With PBE+D3(BJ), we obtain for a nanosheet of NbS2 [P63/mmc] (number of layers: 2) a mean distance to the nearest neighbour of 2.468 Å, a height between the outermost atoms of 8.945 Å and a mean spacing of the layers of 5.803 Å.
Calculations on CoNiPt2 [I4/mmm] with MACE-MPA-0 (machine-learned potential) yield a shear modulus (Hill average) of 99.05 GPa, a Young's modulus (Hill average) of 260.8 GPa, a highest zone-centre vibration of the computed cell of 213.8 cm⁻¹, an energy of mixing from CoPt and NiPt in the P4/mmm structure of -7.864 meV/atom, a Poisson's ratio (Hill average) of 0.317 and a longitudinal speed of sound in a polycrystal of 4.860 km/s.
With PBE+D3(BJ), we obtain for a nanosheet of ordered HfNCl0.5Br0.5 [R3m] (number of layers: 2) a computed smallest direct gap of 2.197 eV.
With DFT-r2SCAN, we obtain for Sn substituting for Al (site 1 of 2) in InAl5N6 [P31m] (1 in 15) (remark: doubtful) a substitution energy of 5.47 eV.
With DFT (LDA), we obtain for the (010) surface of Ga3PAs2 [Imm2] (12.0 Å film) an electron affinity of 4.26 eV.
With PW91, we obtain for LaTi2TaO8(100) [I-4m2] (d_slab = 7.1 Å) a computed band gap of 3.10 eV.
Calculations on Se substituting for S in lautite (CuAsS) [Pnma] (1 in 8) with SevenNet-l3i5 (machine-learned potential) yield a substitution energy of 0.13 eV.
When WSSe (alloy, P63/mmc) is measured, the optical gap is 1.77 eV (1 layer, micro-photoluminescence peak). With r²SCAN+rVV10, we obtain for a nanosheet of WSSe [P-3m1] (number of layers: 2) a computed smallest direct gap of 1.324 eV.
Calculations on the (110) surface of hawleyite (CdS) (d_slab = 4.2 Å) with DFT (LDA) (remark: doubtful: it includes the strain energy of another functional's geometry) yield a surface energy of 0.43 J/m2.
With PET-OMat-S (machine-learned potential), we obtain for ordered In0.25Ga0.25Al0.5Sb0.5As0.5 [Pm] a longitudinal speed of sound in a polycrystal of 4.377 km/s, a transverse speed of sound in a polycrystal of 2.498 km/s and an elastic Debye temperature of 271.3 K.
With DFT-r2SCAN, we obtain for B2 ScAl(110) [Pm-3m] (d_slab = 16.6 Å) a work function of 3.77 eV.
Calculations on ordered Zr0.5Ti0.5S(110) [P4mm] (d_slab = 9.8 Å) with DFT (LDA) yield a computed band gap of 0.00 eV.
With DFT-PBEsol, we obtain for Ca8Bi4SO [Cmmm] a mean distance from S to its 4 nearest neighbours of 2.604 Å.
Calculations on Fe2Ni3 [C2/m] with DFT-PBEsol yield a lattice constant a of 8.199 Å, a lattice constant b of 2.472 Å, a lattice constant c of 6.070 Å, a density of 8.916 g/cm³, a mean distance to the nearest neighbour of 2.448 Å and a β of the conventional cell of 119.4 °.
Calculations on In2AlPAs2(010) [Imm2] (d_slab = 18.7 Å) with BLYP yield an ionization energy of 4.69 eV.
With DFT-PBEsol, we obtain for CoNiAl2 [Pmc21] a lowest optical phonon at the zone centre (negative if imaginary) of 72.10 cm⁻¹.
Calculations on Nb3Zr2N5 [C2/m] with DFT-PBE yield a formation energy of -1.31 eV/atom.
With DFT-PBE, we obtain for a neutral Pt-on-Ni antisite in PtNiTe2 [P-3m1] (36-atom cell, from the pure elements) (remark: doubtful) a formation energy of 0.12 eV.
Calculations on Mn2Sb(100) [P4/nmm] (d_slab = 5.8 Å) with DFT-PBEsol (remark: not the ground state) yield a work function of 4.24 eV.
With DFT-PBE, we obtain for LaYO3(11-20) [P3m1] (d_slab = 9.5 Å) a computed band gap of 2.76 eV.
With DFT-HSE06, we obtain for a nanosheet of MoSTe a computed band gap of 1.95 eV.
With DFT-HSE06, we obtain for ordered Al0.5In0.5CuO2(11-20) [P-3m1] (d_slab = 4.7 Å) a computed band gap of 1.46 eV.
Calculations on Nb2CN(100) [Imm2] (d_slab = 6.0 Å) with DFT-PBEsol yield a work function of 4.01 eV.
In experiments on CdTe (F-43m), the electron affinity is 4.28 eV (p-type). With DFT-r2SCAN, we obtain for CdTe(110) (d_slab = 11.7 Å) an electron affinity of 3.87 eV.